Crystal & Space group & Case & Functional & Remark & Result & experimental value \\
\hline
Sn$_{2}$Ge$_{3}$SSe$_{4}$ & R3m & biaxial ε$_{∥}$ = +2.4%, (10$\bar{1}$0) plane & HSE & - & volume per atom 25.2 Å³/atom & - \\
MgLaLuO$_{4}$ & Aem2 & under 4 GPa pressure & r²SCAN & - & average electron effective mass 1.20 m0 & - \\
C$_{8}$H$_{4}$N$_{2}$S$_{2}$ & P2$_{1}$/c & - & M08-SO & - & calculated band gap 6.33 eV & - \\
Sr$_{4}$Ni$_{3}$Sb & Pmm2 & - & GGA-PBEsol & - & volume per atom 26.9 Å³/atom & - \\
CdZrN$_{2}$ & I4$_{1}$/amd & +0.5% [001] uniaxial strain & r²SCAN & - & volume per atom 13.0 Å³/atom & - \\
Co2NiAl & P4/mmm & - & HSE & doubtful: it relaxed to a cell whose proportions differ from the given one's by over 8% & volume per atom 11.7 Å³/atom & - \\
Pd4HgO8 & R-3m & - & SevenNet-l3i5 (machine-learned potential) & - & elastic stiffness c11 188.4 GPa; elastic stiffness c12 62.80 GPa; elastic stiffness c13 22.95 GPa; elastic stiffness c33 58.68 GPa; elastic stiffness c44 -6.32 GPa & - \\
Ni (nickel) & Pm$\bar{3}$n & - & MEAM (force field) & - & volume per atom 11.3 Å³/atom & Ni (Fm-3m): volume 10.94 Å³/atom (diffraction) \\
In$_{4}$GaSb$_{5}$ & I$\bar{4}$ & - & SevenNet-l3i5+D3(BJ) (machine-learned potential) & - & heat of formation -0.05 eV per atom & - \\
WCo2Pt & I-4m2 & no spin & r²SCAN & - & average DOS within approximately ±0.4 eV of the Fermi level 1.159 states/eV per atom & - \\
YLu$_{2}$Ag$_{3}$ & P4/mmm & - & SevenNet-l3i5 (machine-learned potential) & - & bulk elastic modulus 71 GPa & - \\
Ti$_{4}$CuAl & P4/mmm & biaxial ε$_{∥}$ = +0.75%, (110) plane & MACE-MPA-0 (machine-learned potential) & - & energy relative to the unstrained structure 0.636 meV/atom; average in-plane stress (tensile positive) 0.826 GPa & - \\
C4H2N2Te4 & P21/c & at 4.5 GPa & sX-LDA & - & calculated band gap 0.00 eV & - \\
In$_{2}$ZrCl$_{6}$ & P$\bar{3}$1m & under 3 GPa pressure & vdW-DF-cx & - & volume per atom 26.4 Å³/atom & - \\
C$_{16}$H$_{2}$Br$_{2}$F$_{10}$N$_{4}$ & P$\bar{1}$ & under 6 GPa pressure & HISS & - & average electron effective mass 2.74 m0 & - \\
TaW$_{5}$Mo & Fmm2 & biaxial ε$_{∥}$ = -1.5%, (001) plane & r²SCAN & - & calculated band gap 0.00 eV & - \\
WZr$_{3}$S$_{4}$Se$_{2}$Te$_{2}$ & P3m1 & - & r²SCAN+D3(BJ) & - & mass density 5.842 g/cm^3; mean nearest-neighbour distance 2.630 Å; a-axis length 3.539 Å; length of lattice vector c 52.36 Å; avg. NN distance at the Zr site (6 neighbors) 2.702 Å & - \\
WMo2Se6 & P-6m2 & +3% biaxial strain in the (0001) plane & HSE06+D3 & - & calculated E$_{g}$^dir 1.450 eV; reciprocal of the direction-averaged inverse hole effective mass 0.846 m0; energy relative to the unstrained structure 25.55 meV/atom; average in-plane stress (tensile positive) 6.364 GPa & - \\
AgCuZnSnSe4 & C2 & C2 order & PET-OMat-S (machine-learned potential) & - & bulk elastic modulus 50 GPa & - \\
Cu3Au-type MnPt$_{3}$ & - & - & GGA-PBEsol & - & average DOS within approximately ±0.2 eV of the Fermi level 0.797 states/eV per atom; mean Fermi velocity ⟨v$_{F}$⟩ 3.965 10⁵ m/s; spin polarisation near the Fermi level 28.46 %; polycrystalline shear modulus in the Voigt-Reuss-Hill approximation 104.6 GPa; VRH Young's modulus 275.4 GPa; elastic stiffness c11 351.2 GPa & - \\
orthorhombic caesium lead bromide & Pnma & -2.4% [010] uniaxial strain & GGA-PBEsol & - & median of the optical transition energies 5.739 eV; energy relative to the unstrained structure 1.322 meV/atom; σ (uniaxial, tension positive) -0.458 GPa & - \\
FePt$_{3}$Co$_{8}$ & P2/m & - & GGA-PBEsol & - & volume per atom 11.8 Å³/atom & - \\
VTa5C6 & C2/m & - & PET-MAD-S 1.6 (machine-learned potential) & - & polycrystalline shear modulus in the Voigt-Reuss-Hill approximation 147.0 GPa; VRH Young's modulus 370.5 GPa; isotropic Poisson ratio (VRH) 0.260; speed of sound (longitudinal, polycrystalline) 5.859 km/s; polycrystalline transverse sound velocity 3.335 km/s; Debye temperature from elastic constants 499.9 K & - \\
LaSiNbO$_{6}$ & P$\bar{3}$1c & - & HSE & - & Debye temperature from elastic constants 513.7 K & - \\
Ti2Sn & P63/mmc & - & r²SCAN & - & a-axis length 4.730 Å; length of lattice vector c 5.621 Å; mass density 6.540 g/cm^3; mean nearest-neighbour distance 2.757 Å; shortest Sn nearest-neighbour distance 2.731 Å; first-shell Sn bond distance (max.) 3.071 Å & a = 4.65 Å (hP6) \\
NiF$_{2}$ (nickelous fluoride) & Pa$\bar{3}$ & same cell size and shape as PdF$_{2}$ & PBEsol+DMFT & - & maximum dynamically screened moment of a d shell in the paramagnetic state 1.955 Bohr magnetons; largest instantaneous d-shell magnetic moment 1.966 Bohr magnetons & - \\
C$_{7}$H$_{4}$Cl$_{2}$O & P2$_{1}$ & - & rVV10 & - & heat of formation -0.24 eV per atom & - \\
CsUAuTe$_{3}$ & Cmcm & biaxial ε$_{∥}$ = +1.2%, (010) plane & HSEsol & - & magnetic moment per atom 0.33 μB/atom & - \\
Fe$_{2}$Ir$_{3}$ & C2/m & magnetic ordering: UUD & GGA-PBEsol & - & magnetic moment per atom 0.20 μB/atom & - \\
Os$_{2}$PO$_{5}$ & I4$_{1}$/amd & uniaxially strained by -3% along [001], zero transverse strain & GGA-PBEsol & doubtful & energy relative to the unstrained structure 7.739 meV/atom & - \\
Cd$_{7}$HgSe$_{7}$Te & P3m1 & - & GGA-PBEsol & - & volume per atom 29.1 Å³/atom & - \\
C$_{4}$F$_{4}$S$_{3}$ & P$\bar{1}$ & - & HSE06+D3(BJ) & doubtful & reciprocal of the direction-averaged inverse hole effective mass 6.842 m0 & - \\